First-principles data

| Compound | Symmetry | Functional | Remark | Result | expt. |
|---|---|---|---|---|---|
| alpha-GaPO4 | P3_121, No. 152 | HSEsol | - | average volume per atom 12.8 Å3/atom | volume 12.74 Å³/atom (293 K, diffraction) |
| (0 0 1)-oriented NaLiMg3W5N10 surface | Pm, No. 6 | the study of adsorption in HSE06 (starting from r2SCAN's structures) | on one of two sides that nearly tie | hybrid-DFT (HSE06) adsorption energy for *H -1.22 eV; hybrid-DFT (HSE06) adsorption energy for *Cl -1.18 eV; hydrogen adsorption energy minus chlorine adsorption energy with the HSE06 hybrid functional -0.04 eV | - |
| (1 1 0)-oriented C38-type MnAlGe surface | - | r²SCAN | - | surface energy γ 1.27 J m-2 | - |
| Mg46N31H3 | P1, No. 1 | r2SCANh | - | magnetic moment 0.00 μB per atom | - |